ZrTi2SnS8 (P2/m) (-0.75% equibiaxial strain in (001)) was studied in mBEEF, where its calculated E_g (direct) equals 0.782 eV.
CdZn3Te4 (R3m) (+4.5% strain applied along the [11-20] axis) was studied in GW (G₀W₀@r2SCAN), where its calculated E_g (direct) equals 1.971 eV.
Within LDA, Ba2HFI2 (P-4m2) (on the lattice of Ba2HFBr2) is found to have a calculated E_g (direct) of 3.236 eV.
Within B3PW91, MgCdSn2Sb4 (I-4) is found to have a calculated E_g (direct) of 0.796 eV.
Y2AlN3 (Immm) (+1.6% equibiaxial strain in (010)) was studied in r2SCAN, where its calculated E_g (direct) equals 1.585 eV.
CaMgTe2 (R-3m) (-1.2% biaxial strain in the (0001) plane) was studied in HSE06, where its calculated E_g (direct) equals 3.210 eV.
Within DD-r2SCANH, AgIn5S4Se4 (P-42m) is found to have a calculated E_g (direct) of 1.694 eV.
triclinic CaGe2O5 (+1% equibiaxial strain in (100)) was studied in HSE06, where its calculated E_g (direct) equals 4.459 eV, its energy relative to the unstrained structure equals 2.139 meV/atom and its mean in-plane normal stress in the tension-positive convention equals 2.961 GPa.
ReAlSn (I4mm) was studied in HSEsol, where its calculated E_g (direct) equals 1.490 eV.
HfSn2GeO8 (C2/m) (with the lattice vectors of HfTi2GeO8) was studied in LDA, where its calculated E_g (direct) equals 2.800 eV.
Within HSE06, GaAlB3N5 (R3m) (+0.75% equibiaxial strain in (0001)) is found to have a calculated E_g (direct) of 4.941 eV, an energy relative to the unstrained structure of 1.776 meV/atom and a mean in-plane normal stress in the tension-positive convention of 4.803 GPa.
NaAsSe2 (R-3m) was studied in LDA, where its calculated E_g (direct) equals 1.238 eV. In the lab, NaAsSe2 (gamma, monoclinic Pc) shows a band gap of 1.87 eV (powder, 300 K, diffuse reflectance).
Within TASK, Sn3S2Se (Cmcm) (with the lattice vectors of Pb3S2Se) is found to have a calculated E_g (direct) of 0.791 eV.
LiCd2GaS4 (I-42m) was studied in r2SCAN+D4, where its calculated E_g (direct) equals 2.541 eV.
Within HSE06, GaTaO4 (F-43m) (on the lattice of GaVO4) is found to have a calculated E_g (direct) of 6.629 eV.
Within WC, In2AlAs3 (P3m1) (remark: doubtful: the gap is so narrow that the bands may be crossed or inverted) is found to have a calculated E_g (direct) of 0.088 eV.